Calculated properties

* tetragonal MoAl3 (#139): PBE elastic stiffness c44 92.11 GPa
* LaAlO3 (P21/m): PBEsol lowest ω_opt(Γ) (< 0 if imaginary) 99.05 cm⁻¹, mean high-frequency relative permittivity 3.741, long-wavelength index of refraction (isotropic average) 1.934; vs observed: LaAlO3 (R-3c): refractive index 2 (at 1240 nm, spectroscopic ellipsometry); LaAlO3 (phase not stated): electronic permittivity 4
* HfNbAlC (P-3m1), P-3m1 order with 17% unlike pairs: PBE (remark: doubtful) energy relative to the P-3m1 ordering with 0% unlike pairs -6.123 meV/atom
* tetragonal YbNi2SiGe (#107), +2.25% shear strain between [100] and [001]: r2SCAN density of states N(E) averaged over approximately E_F ± 0.2 eV 0.585 states/eV per atom
* CdZnSeTe (Pmm2): PET-OMat-S+D3(BJ) (machine-learned potential) (remark: without LO-TO splitting) highest optical phonon frequency at Γ 185 cm⁻¹
* CsNaHI (P4mm): WC elastic stiffness c11 22.93 GPa, elastic stiffness c12 7.05 GPa, elastic stiffness c13 4.67 GPa, elastic stiffness c33 29.35 GPa, elastic stiffness c44 -0.91 GPa
* trigonal InSc2N3 (#164): PET-MAD-S 1.6+D3(BJ) (machine-learned potential) atomic volume 12 A^3/atom
* AuPd2 (P-3m1), on the lattice of AuAg2: PBEsol (remark: without LO-TO splitting) highest optical phonon frequency at Γ 158 cm⁻¹
* CoPtAl2 (Fm-3m): optB88-vdW ΔH_f -0.8 eV/atom
* orthorhombic CrNbO4 (#65): PBE density 5.255 g/cm^3, mean nearest-neighbour distance 1.993 Å, lattice parameter along the a axis 6.514 Å, b-axis length 6.630 Å, unit-cell edge length c 3.057 Å, mean distance d_avg of the 6 nearest atoms from the Nb site 2.001 Å
* CrN (I4/mmm), -1.5% biaxial strain in the (001) plane: r2SCAN magnetic moment per atom 0.0 μB/atom
* cubic Ru2FeSn (#225): r2SCAN density of states N(E) averaged over approximately E_F ± 0.2 eV 0.507 states/eV per atom, Fermi velocity averaged over the Fermi surface 4.351 10⁵ m/s, spin polarisation of the electronic states near the Fermi level 22.78 %, maximum atom-resolved spin moment 3.269 μ_B; vs observed: ordered moment 3.16 μB (for Fe, at 15 K, by neutron diffraction, on a powder)
* stannite Cu2HgSiTe4 (#121), -3.6% biaxial strain in the (001) plane: PBEsol strain energy E_s 15.23 meV/atom, average in-plane normal stress (+ tensile, − compressive) -2.543 GPa
* hexagonal AlTaC2 (#186): optB88-vdW atomic volume 13 A^3/atom
* monoclinic GeSSe (#9): PBEsol atomic volume 25 A^3/atom
* ordered W0.5Mo0.5S2, 2D slab: PET-MAD-S 1.6 (machine-learned potential) ΔH_f -0.8 eV/atom